DFT results

When Pd3TeS3Se2 (space group Cm) is calculated with r2SCAN+D3(BJ), the enthalpy of formation is -0.32 eV atom⁻¹. When V5Cr (space group Cmmm, orthorhombic) is calculated with PET-OMat-S (machine-learned potential), the volume per atom is 13.1 A^3/atom. When Rb2Cd2F4BrCl (space group I4mm, tetragonal) is calculated with MS-PBEl, the formation energy referenced to the P4mm phases of RbCdF2Cl and RbCdF2Br is 2.039 meV atom⁻¹. When CaNiZn4 (space group P-6m2, hexagonal) is calculated with r2SCAN+rVV10, the enthalpy of formation is -0.26 eV atom⁻¹. When Ti2TaSi3 (space group P2/m, monoclinic) is calculated with LDA (remark: doubtful: it includes the strain energy of another functional's geometry), the enthalpy of formation is -0.46 eV atom⁻¹. We ran LDA on Ge7C (space group Pmm2, orthorhombic) (remark: without LO-TO splitting) and found that its maximum zone-center phonon frequency (no LO-TO splitting) is 602 cm⁻¹. When ordered Sn0.4Ge0.6Se0.4Te0.6 (space group Cm, monoclinic) is calculated with LDA, the volume per atom is 26.2 A^3/atom. When magnesium germanium phosphide (space group P-4m2, tetragonal) (uniaxial strain ∥ [100]: -0.5%) is calculated with HSE03, the calculated minimum vertical band gap is 0.893 eV, the strain-induced change in total energy is 0.207 meV atom⁻¹ and the uniaxial stress σ (positive in tension) is -0.589 GPa. Experimentally, unstrained MgGeP2 (sphalerite, F-43m) has a band gap of 2.0 eV. We ran MACE-MPA-0 (machine-learned potential) on CsKPH (space group P3m1, trigonal) and found that its elastic stiffness coefficient c44 is 1.68 GPa, its VRH Poisson's ratio is 0.390, its polycrystalline longitudinal sound velocity is 2.353 km s⁻¹, its aggregate shear-wave velocity V_S is 0.998 km s⁻¹ and its Debye temperature from elastic wave velocities is 104.6 K. We ran GFN1-xTB (tight binding) on hexagonal-diamond Ge (space group P63/mmc) (+2.4% biaxial strain in the (11-20) plane) and found that its strain-induced change in total energy is 11.21 meV atom⁻¹ and its average in-plane stress (σ_xx + σ_yy)/2 (tensile > 0) is 2.984 GPa. We ran rev-vdW-DF2 on 3R-molybdenum(IV) sulfide (space group R3m, rhombohedral) and found that its calculated minimum vertical band gap is 1.735 eV. When manganese metal (space group R-3m, rhombohedral) (+2% isotropic strain within the (0001) plane) is calculated with r²SCAN, the perpendicular strain ε_⊥ along the (0001) normal is -1.367 %. When K2EuCdBiSb (space group I212121, orthorhombic) is calculated with PBEsol, the magnetic moment is 1.16 μ_B/atom. When Hg5Se3Te2 (space group R3m) is calculated with PBEsol, the volume per atom is 31.1 A^3/atom. We ran PBEsol on LaAl (space group Pm-3m, cubic) and found that its calculated VBM–CBM gap is 0.00 eV. Experimentally, LaAl (Cmcm) has a band gap of 0 eV (a metal, no gap). We ran MACE-MPA-0 (machine-learned potential) on AlB2-type chromium diboride and found that its highest zone-center phonon frequency of the computed cell is 923.1 cm⁻¹. We ran PBEsol on GaP (space group P42/mnm) (remark: doubtful) and found that its mean electronic dielectric constant ε_∞ is 10.02 and its mean long-wavelength refractive index is 3.165. Experiment gives GaP (F-43m) an electronic permittivity of 9.075 (single crystal) and a refractive index of 3.3 (at 1-2 THz). We ran LDA on ZnGeS2 (space group R3m, rhombohedral) and found that its volume per atom is 19.8 A^3/atom. When SiGeC2 (space group P-4m2) is calculated with AM05, the volume per atom is 11.1 A^3/atom. We ran TPSS on H-phase Ti2AlN and found that its mean density of states in a window of roughly ±0.2 eV centred on E_F is 0.465 states/eV per atom. When Ga4PAs2Sb (space group P-42m) is calculated with r²SCAN, the aggregate shear-wave velocity V_S is 2.982 km s⁻¹ and the Debye temperature from elastic wave velocities is 343.3 K. When TaCu (space group P4/nmm, tetragonal) is calculated with SCAN (remark: doubtful: it includes the strain energy of another functional's geometry), the enthalpy of formation is 0.16 eV atom⁻¹. We ran r²SCAN on YNiAl2 (space group P4/mmm, tetragonal) and found that its volume per atom is 17.7 A^3/atom. When Ca2HgF6 (space group Immm, orthorhombic) (-2.4% isotropic strain within the (001) plane) is calculated with r²SCAN, the lattice parameter along the a axis is 3.773 Å, the lattice constant b is 5.354 Å, the c-axis lattice parameter is 11.94 Å, the mass density is 5.433 g cm⁻³, the mean nearest-neighbour distance is 2.325 Å and the distance from fluorine to the closest atom in its first coordination shell is 2.315 Å. We ran LDA on ordered Zn0.25Cd0.75AsP (space group P1, triclinic) and found that its volume per atom is 21.7 A^3/atom. When Cs6OSe2 (space group P-3m1, trigonal) is calculated with r²SCAN, the low-frequency dielectric constant is 14.4. We ran HSE06+D3 on ordered Mg0.5Cd0.5At2 (space group I41/a, tetragonal) and found that its calculated VBM–CBM gap is 2.53 eV. When KSnS3 (space group P-1, triclinic) (-3% isotropic strain within the (001) plane) is calculated with r²SCAN (remark: without LO-TO splitting), the maximum zone-center phonon frequency (no LO-TO splitting) is 475 cm⁻¹. We ran HSE06 on Y3Ni2Cu (space group P4/mmm, tetragonal) and found that its enthalpy of formation is -0.33 eV atom⁻¹. When Mg2CdHgZnTe5 (space group Cm) is calculated with PBEsol, the orientationally averaged effective hole mass (harmonic average) is 0.219 mₑ, the G_Hill is 14.22 GPa, the aggregate Young's modulus Y (VRH) is 38.20 GPa, the VRH Poisson's ratio is 0.343 and the polycrystalline longitudinal sound velocity is 3.309 km s⁻¹. When CaRuAl2 (space group P4/mmm) is calculated with HSE06, the mean density of states in a window of roughly ±0.2 eV centred on E_F is 0.289 states/eV per atom, the avg. Fermi velocity v_F is 6.305 10⁵ m/s, the G_Hill is 70.10 GPa, the aggregate Young's modulus Y (VRH) is 167.8 GPa, the elastic stiffness coefficient c11 is 205.8 GPa and the elastic stiffness coefficient c12 is 55.21 GPa. When zinc(II) selenide (space group P42/mnm, tetragonal) is calculated with WC, the enthalpy of formation is -0.61 eV atom⁻¹. Measurements on ZnSe (F-43m) find a formation enthalpy of -163 kJ/mol (298 K).